Compound; Symmetry; Case; Functional; Remark; Result; experiment
Li2MgNi3H9; P-3m1; +3% equibiaxial strain in (0001); r2SCAN; -; "DOS near EF (about ±0.4 eV) 0.139 states/eV per atom; strain energy 6.843 meV per atom; average in-plane stress (tensile positive) 5.365 GPa"; -
Sc3Ag2Cu; P-3m1; -; BLYP; -; DOS near EF (about ±0.4 eV) 1.023 states/eV per atom; -
ordered Be2Hf0.25Zr0.75; Fmmm; -; PBEsol; -; DOS near EF (about ±0.4 eV) 0.676 states/eV per atom; -
GePbC2; P3m1; -; r2SCAN+rVV10; -; DOS near EF (about ±0.4 eV) 0.114 states/eV per atom; -
Pd20AgAu3; I4/mmm; uniaxial strain ε = +2.4% along [110]; r2SCAN; -; "DOS near EF (about ±0.4 eV) 1.394 states/eV per atom; strain energy 1.568 meV per atom; σ (uniaxial, tension positive) 1.432 GPa"; -
ordered Hf0.25Zr0.75TiGe; Amm2; -3.6% equibiaxial strain in (010); r2SCAN; -; "DOS near EF (about ±0.4 eV) 0.854 states/eV per atom; strain energy 46.15 meV per atom; average in-plane stress (tensile positive) -12.63 GPa"; -
ordered HfV3Si0.5Ge1.5; C2; -; r2SCAN+rVV10; -; DOS near EF (about ±0.4 eV) 0.821 states/eV per atom; -
Ti3VC2P2; P-3m1; +1.2% uniaxial strain along [0001]; PBEsol; -; "DOS near EF (about ±0.4 eV) 0.438 states/eV per atom; strain energy 1.431 meV per atom; σ (uniaxial, tension positive) 3.222 GPa"; -
HfZrB; P2/m; -1.6% equibiaxial strain in (001); PBEsol; -; "DOS near EF (about ±0.4 eV) 0.628 states/eV per atom; strain energy 8.641 meV per atom; average in-plane stress (tensile positive) -5.264 GPa"; -
MnCu4Sn; R3m; -; PBEsol; -; "DOS near EF (about ±0.4 eV) 0.281 states/eV per atom; maximum atom-resolved spin moment 3.970 μB"; MnCu4Sn (F-43m): ordered moment 4.7 μB (for Mn, at 22 K, by neutron diffraction)
Co3PtN; P-4m2; -; r2SCAN; not the ground state; "DOS near EF (about ±0.4 eV) 0.989 states/eV per atom; highest Γ-point phonon frequency of the simulation cell 550.0 cm⁻¹; maximum atom-resolved spin moment 1.708 μB; element-resolved orbital moment for the most magnetic element 0.057 μB"; -
MgZrCoIn; P4_222; -; r2SCAN; -; DOS near EF (about ±0.4 eV) 0.479 states/eV per atom; -
MgFeIr; Imma; spins up-up-down-down; LDA; -; "DOS near EF (about ±0.4 eV) 0.967 states/eV per atom; maximum atom-resolved spin moment 1.790 μB; energy difference E − E(ferromagnetic start) 39.59 meV per Fe atom"; -
ordered SbP0.5As1.5Ga; F-43m; -; revTPSS; -; DOS near EF (about ±0.4 eV) 0.530 states/eV per atom; -
BaMg6Ag2Au2; Amm2; -; r2SCAN+rVV10; -; DOS near EF (about ±0.4 eV) 0.486 states/eV per atom; -
CaMn2N3; Cmcm; -; LDA; -; DOS near EF (about ±0.4 eV) 0.595 states/eV per atom; -
NbPt4Se8Te2; P3m1; +0.8% equibiaxial strain in (0001); rMS-RPBEl; -; DOS near EF (about ±0.4 eV) 0.328 states/eV per atom; -
Co3RuNi4Si4; P-1; +2% equibiaxial strain in (100); LDA; -; DOS near EF (about ±0.4 eV) 0.819 states/eV per atom; -
ZrNbSe3Te; Pm; +3% biaxial strain in the (001) plane, other dimensions held; r2SCAN+rVV10; -; "DOS near EF (about ±0.4 eV) 0.562 states/eV per atom; strain energy 18.83 meV per atom; average in-plane stress (tensile positive) 3.649 GPa"; -
monoclinic vanadium ditelluride; -; -; r2SCAN+rVV10; -; DOS near EF (about ±0.4 eV) 0.587 states/eV per atom; -
Au8Cd3; C2/m; -; r2SCAN+SOC; -; DOS near EF (about ±0.4 eV) 0.280 states/eV per atom; -
BaAg2; Cmmm; -; HLE17; -; DOS near EF (about ±0.4 eV) 0.444 states/eV per atom; -
Mg4La4Li3CdIn4; P-43m; -; r2SCAN+SOC; -; DOS near EF (about ±0.4 eV) 0.419 states/eV per atom; -
ordered Hf0.8Zr0.2Se1.6Te0.4; P3m1; -; HSE06; -; DOS near EF (about ±0.4 eV) 0.115 states/eV per atom; -